First-principles data

In4SbAs3 (P-43m) | GFN1-xTB (tight binding) | cell volume per atom: 29.7 Å³/atom
orthorhombic TiCr2Ge6 (C222, no. 21), biaxially strained by -3% in the (001) plane | BLYP | maximum spin magnetic moment on a single atom: 1.270 Bohr magnetons | E_strained − E_unstrained: 13.65 meV/atom | mean in-plane stress (negative in compression): -5.138 GPa
pre-perovskite PbTiO3 (I4/m) | GGA-PBEsol | unit-cell parameter a: 12.39 Å | c: 3.772 Å | D_calc: 6.954 g/cm3 | mean NN distance: 1.916 Å | d_min(Pb–first shell): 2.239 Å | maximum distance from Pb to its first-shell neighbors: 2.560 Å [measured: a = 12.385, c = 3.82 Å (293 K, synchrotron powder diffraction); PbTiO3 (P4mm): density = 7.9 g/cm³ (single crystal)]
orthorhombic InNa3Se2 (Pmmm, no. 47), 2 GPa | LDA (remark: doubtful: the k-mesh, or the interpolation on it, may be too coarse) | cell volume per atom: 27.1 Å³/atom
hexagonal Hf5ZrN6 (P-6m2, no. 187), 16 GPa | WC | DOS within ~0.4 eV of E_F: 0.239 states/eV per atom
AuGa2AlP4 (Pm) | PET-OMat-S (machine-learned potential) | cell volume per atom: 21.1 Å³/atom
wurtzite ZnSe | LDA (remark: doubtful: it includes the strain energy of another functional's geometry) | ΔH_f: -0.65 eV atom⁻¹ [measured: ZnSe (F-43m): formation enthalpy = -163 kJ/mol (298 K)]
monoclinic GeSi2N4 (Pm, no. 6), (001) biaxial strain, ε_∥ = +2%, ε_⊥ = 0 | vdW-DF-cx | m_h* (harmonic average over directions): 1.148 m_e
Ca3BiCoO6 (R-3c) | PBE+U | unit-cell parameter a: 9.259 Å | c: 11.44 Å
monoclinic GaPb (C2/m, no. 12), in the AlPb lattice | GGA-PBEsol | DOS within ~0.2 eV of E_F: 0.412 states/eV per atom | mean Fermi velocity ⟨v_F⟩: 11.05 10⁵ m/s
TiMo3CN3 (P3m1), -2.25% biaxial strain in the (11-20) plane, other dimensions held | GGA-PBE | DOS within ~0.4 eV of E_F: 0.432 states/eV per atom | E_strained − E_unstrained: 27.76 meV/atom | mean in-plane stress (negative in compression): -20.23 GPa
Pt2Mo-type VNi2, +2% strain applied along the [100] axis | r²SCAN | unit-cell parameter a: 2.553 Å | unit-cell edge length b: 3.471 Å | c: 7.560 Å | D_calc: 8.345 g/cm3 | mean NN distance: 2.493 Å | d_min(Ni–first shell): 2.489 Å [measured: VNi2 (Immm): a = 2.559, b = 3.549, c = 7.641 Å (diffraction, on the paper's own axes)]
rhombohedral Co4GeSi3 (R3, no. 146) | GGA-PBEsol | cell volume per atom: 10.9 Å³/atom
rhombohedral Ga2TeSe (R3m, no. 160) | optB88-vdW | ΔH_f: -0.47 eV atom⁻¹
monoclinic In2GaAl2Sb5 (Cm, no. 8), biaxially strained by -1.5% in the (001) plane | rSCAN | electron effective mass: 0.05 m_e
monoclinic Sc3SbSe3Te3 (Pm, no. 6) | PBE+D3(BJ) | m_h* (harmonic average over directions): 0.333 m_e
cubic RbAlO2 (Fd-3m, no. 227), biaxially strained by +1.6% in the (001) plane | RPBE | E_strained − E_unstrained: 2.296 meV/atom | mean in-plane stress (negative in compression): 1.345 GPa
tetragonal WTaC2 (P4/mmm, no. 123) | MACE-MPA-0 (machine-learned potential) | cell volume per atom: 10.8 Å³/atom
FeNi2Ge (P4/mmm), +2% biaxial strain in the (001) plane, other dimensions held | r²SCAN (remark: not the ground state; doubtful) | E_strained − E_unstrained: 9.726 meV/atom | mean in-plane stress (negative in compression): 6.571 GPa
trigonal Pb2SbCl (P3m1, no. 156) | PET-MAD-S 1.6 (machine-learned potential) | compression modulus: 26 GPa
W5GeSi2 (Ima2) | PET-MAD-S 1.6 (machine-learned potential) | ΔH_f: -0.04 eV atom⁻¹
rhombohedral Sr3LuFeO6 (R-3c, no. 167) | PBE+U | magnetic moment: 0.00 μB per atom
tetragonal HfVTi2O8 (P422, no. 89) | MACE-MPA-0 (machine-learned potential) | cell volume per atom: 10.1 Å³/atom
tetragonal Nb2MoRu9 (P4/mmm, no. 123), 6 GPa | GGA-PBE | DOS within ~0.4 eV of E_F: 1.033 states/eV per atom